Simulation summary

hybrid DFT (HSE06) predicts that monoclinic BaGeAs₂O₈ [C2/m] (biaxially strained by -1% in the (001) plane) has a calculated E_g (direct) of 5.298 eV, a ΔE vs. the undeformed cell of 1.731 meV per atom and a mean in-plane stress σ_∥ (positive = tensile) of -1.976 GPa.
hybrid DFT (HSE06) gives triclinic AlPOS₃ [P1] a calculated E_g (direct) of 4.322 eV and a direction-averaged hole mass m_h (harmonic mean) of 1.487 m₀.
hybrid DFT (HSE06) predicts that hexagonal SiSn [P-6m2] has a calculated E_g (direct) of 0.689 eV.
hybrid DFT (HSE06) predicts that rhombohedral Ga₄InN₅ [R3m] has a calculated E_g (direct) of 1.836 eV. Experimentally, Ga4InN5 (alloy, P63mc) has a band gap of 2.58 eV (film, 51 nm, band-edge photoluminescence peak).
PBE0+SOC gives P4SeS [P-1] a calculated E_g (direct) of 1.792 eV.
HISS+SOC gives Ba2SrNBi [P4/mmm] a calculated E_g (direct) of 0.182 eV.
optB88-vdW gives monoclinic C₂H₃AgClN [P2₁/m] (external pressure of 1.5 GPa) a calculated E_g (direct) of 3.065 eV.
r2SCAN0 gives Mg3HgSe4 [P-43m] (+1.6% biaxial strain in the (111) plane) a calculated E_g (direct) of 3.004 eV.
B3LYP predicts that Ca2NI [P63/mmc] (+2% biaxial strain in the (10-10) plane) has a calculated E_g (direct) of 3.765 eV.
hybrid DFT (HSE06) gives tetragonal AuSr₂LiO₄ [P4/mmm] a calculated E_g (direct) of 3.089 eV, a direction-averaged hole mass m_h (harmonic mean) of 1.323 m₀, a Voigt–Reuss–Hill shear modulus of 47.31 GPa, a Young's modulus (Voigt–Reuss–Hill average) of 121.9 GPa, an elastic constant C11 of 249.1 GPa and an elastic constant C12 of 47.05 GPa.
vdW-DF predicts that orthorhombic Y₂BaO₄ [Cmcm] (in the BaLa₂O₄ lattice) has a calculated E_g (direct) of 3.173 eV.
DFT (LDA) predicts that La4S2TeSeH4 [C2/m] (+1.5% biaxial strain in the (010) plane) has a calculated E_g (direct) of 1.868 eV.
hybrid DFT (HSE06) gives rhombohedral AgNO₃ [R-3c] a calculated E_g (direct) of 3.470 eV.
hybrid DFT (HSE06) gives orthorhombic TiLi₂K₂Te₄ [C222] a calculated E_g (direct) of 1.920 eV.
hybrid DFT (HSE06) predicts that monoclinic Ba₄PI₄Br [C2/m] (biaxially strained by -0.8% in the (100) plane) has a calculated E_g (direct) of 2.361 eV.
evGW0@PBEsol gives tetragonal La₂SrSe₂F₄ [I4/mmm] (in the SrLa₂S₂F₄ lattice) a calculated E_g (direct) of 2.978 eV.
DFT (r2SCAN) predicts that wurtzite BN (-3% strain applied along the [11-20] axis) has a calculated E_g (direct) of 8.657 eV. When BN (hexagonal (layered), P63/mmc) is measured, the smallest direct gap is 6.42 eV (film, 300 K, photocurrent excitation spectroscopy).
mBJ gives tetragonal TaCuNa₂S₄ [I-42m] a calculated E_g (direct) of 1.558 eV.
evGW0@r2SCAN gives Cs3Bi2Br9 [P-3m1] a calculated E_g (direct) of 4.361 eV. When Cs3Bi2Br9 (P-3m1) is measured, the optical gap is 2.58 eV (layered vacancy-ordered triple perovskite, powder, 300 K, diffuse reflectance).
DFT (LDA) gives tetragonal B₃N₂P [I-4m2] a calculated E_g (direct) of 1.654 eV.
hybrid DFT (HSE06) predicts that tetragonal In₄As₂PSb [I-4] has a calculated E_g (direct) of 0.471 eV.
B3LYP predicts that tetragonal Al₂InNP₂ [I-4m2] (+2.25% shear, axes [100] and [001]) has a calculated E_g (direct) of 1.548 eV.
MS2 predicts that Cu2CdGeTe4 [I-42m] (on the lattice of Cu2ZnGeTe4) (remark: doubtful: the gap is so narrow that the bands may be crossed or inverted) has a calculated E_g (direct) of 0.171 eV.
ωB97X predicts that orthorhombic HgCdZn₂S₃Se [Amm2] (biaxially strained by +2.25% in the (100) plane, cell otherwise fixed) has a calculated E_g (direct) of 5.773 eV, a ΔE vs. the undeformed cell of 9.517 meV per atom and a mean in-plane stress σ_∥ (positive = tensile) of 3.344 GPa.